With v2-sregTM, we obtain for Ni2CoNb3Si3 in P3m1 ((0001)-plane biaxial strain: +0.5%) (remark: doubtful: the average over energy may be far from the value at the Fermi level itself, and can even change the other way) a density of states within about 0.2 eV of the Fermi level of 0.511 states/eV per atom.
With rSCAN, we obtain for VTiZrN3 in P3m1 ((11-20)-plane biaxial strain: -4.5%) a density of states within about 0.2 eV of the Fermi level of 0.534 states/eV per atom.
Calculations on Cr2Ni2AgAu3 in Fmmm with r2SCAN+rVV10 yield a density of states within about 0.2 eV of the Fermi level of 0.668 states/eV per atom, a spin polarisation near the Fermi level of 55.12 % and a largest spin moment on one atom of 3.704 μB.
With HSE06 hybrid DFT, we obtain for Au3Ni3Mn2 in Pmmm a density of states within about 0.2 eV of the Fermi level of 0.243 states/eV per atom and a largest spin moment on one atom of 4.403 μB.
With r2SCAN meta-GGA, we obtain for In3Co3Ni2 in P-62m (constrained to the Pd2Co3In3 lattice) a density of states within about 0.2 eV of the Fermi level of 0.578 states/eV per atom, a spin polarisation near the Fermi level of -28.19 % and a largest spin moment on one atom of 1.802 μB.
With GGA-PBEsol, we obtain for HoGa2 in Fd-3m a density of states within about 0.2 eV of the Fermi level of 5.334 states/eV per atom, a spin polarisation near the Fermi level of -89.88 % and a largest spin moment on one atom of 3.506 μB. Experimentally, HoGa2 (P6/mmm) has an ordered moment of 9.5 μB (for Ho, 4.2 K).
Calculations on Fe2B in I4/mcm (at 3 GPa) with DFT-LDA yield a density of states within about 0.2 eV of the Fermi level of 0.894 states/eV per atom, a spin polarisation near the Fermi level of -3.49 % and a largest spin moment on one atom of 1.528 μB. Experiment gives Fe2B (tetragonal CuAl2-type, I4/mcm) at ambient pressure an ordered moment of 1.9 μB (for Fe).
Calculations on RhLaCd2 in Cmcm with LDA (VWN) yield a density of states within about 0.2 eV of the Fermi level of 0.546 states/eV per atom.